HfTiSi2S8 (I-4m2), -2.25% uniaxial deformation along [100], cell otherwise fixed by PBEsol -> calculated band gap 1.0 eV
In2Ga2S3Te (Cm) by r2SCAN+D3(BJ) -> calculated band gap 1.2 eV
SnGe8C (R3m) by HSE06 -> calculated band gap 0.0 eV
CdNiC2O6 (R-3), -1% (0001) biaxial strain by HSE06 -> calculated band gap 5.1 eV
Hg3Zn2S4Te (R3m) by EV93 -> calculated band gap 0.2 eV
Sr2RuGa (R3m) by HSEsol -> calculated band gap 0.0 eV
Te2Se (P6_3mc), at 1.5 GPa by r2SCAN+D3(BJ) -> calculated band gap 0.5 eV
MgGa4As4Se (R3m) by M06-SX -> calculated band gap 1.3 eV
ZrWIr6 (P-6m2), in the TaWIr6 lattice by HSE06 -> calculated band gap 0.0 eV
AgAlS2 (P3m1), -1.6% (11-20) biaxial strain by r2SCAN -> calculated band gap 2.3 eV [experiment: unstrained AgAlS2 (I-42d): band gap = 3.13 eV (single crystal, room-temperature gap)]
MnGaGe (P4/nmm), +2.25% shear, axes [110] and [001] by HSE12s -> calculated band gap 0.0 eV
Cd2Si2P3As (C2), on the lattice of Mg2Si2P3As by LDA -> calculated band gap 0.8 eV